Computed values

1. NbFe4Pd (space group F-43m, no. 216): rev-vdW-DF2 net spin moment 1.06 μB per atom
2. Co4SnSi7 (space group P-43m): PBEsol mean density of states in a window of roughly ±0.4 eV centred on EF 0.351 states/eV per atom, highest phonon frequency at q = 0 for the cell used in the calculation 386.3 cm-1, CoSi2–CoSn2 mixing energy (Fm-3m endmembers as reference) 86.29 meV per atom
3. AgCuGa2Se4 (space group I-4, no. 82), at a pressure of 4 GPa: HSE06 calculated smallest direct gap 1.525 eV
4. KSbS2 (space group C2/c, no. 15): B1WC calculated band gap 2.40 eV; vs measured: band gap = 1.67 eV (polycrystal, 300 K, database entry flagged as not calculated)
5. Cd4Hg2S3TeSe2 (space group Cm, no. 8), ε_biax = -2.4% in the (001) plane: HSE06 calculated band gap 0.63 eV
6. BeSiP2 (space group I-42d): MS-B86bl ΔHf -0.43 eV/atom
7. CuAlSn2O6 (space group R3, no. 146): OFR2 volume per atom 10.9 Å³ per atom
8. Zr2TaNbGe2 (space group Immm, no. 71): PBEsol mean density of states in a window of roughly ±0.4 eV centred on EF 0.509 states/eV per atom